Simulation summary

Al₂O₃ (space group R3̄), +1% uniaxial strain parallel to [0001] by HSE06 hybrid DFT => calculated E_gap 7.69 eV [expt.: unstrained Al2O3 (phase not stated): band gap = 8.7 eV]
Au8S (space group F-43m), at 4 GPa by DFT (PBEsol) => average volume per atom 18.5 A^3/atom
In3B5N8 (space group P3m1) by r2SCAN+D3(BJ)+SOC => density of states within about 0.4 eV of the Fermi energy 0.238 states/eV per atom
CrNb₃N₄ (space group R3̄m) by MACE-MPA-0 (machine-learned potential) => average volume per atom 10.3 A^3/atom
NbCrN2 (space group Pmm2), +2.4% uniaxial strain along [001] by r2SCAN meta-GGA => density of states within about 0.2 eV of the Fermi energy 0.481 states/eV per atom, average vF 2.593 10⁵ m/s
CuAu-I-type PtMn by DFT (PBE) (remark: not the ground state; without LO-TO splitting) => ω_max(Γ) 209 cm^-1
CsCl-type TlBr by DFT (PBE) => calculated direct gap Eg,dir 1.980 eV [expt.: smallest direct gap = 3.05 eV (optical)]
TaN (space group P6₃/mmc) by DFT (PBE) => average volume per atom 10.9 A^3/atom [expt.: TaN (P6/mmm): volume = 11.31 Å³/atom (diffraction)]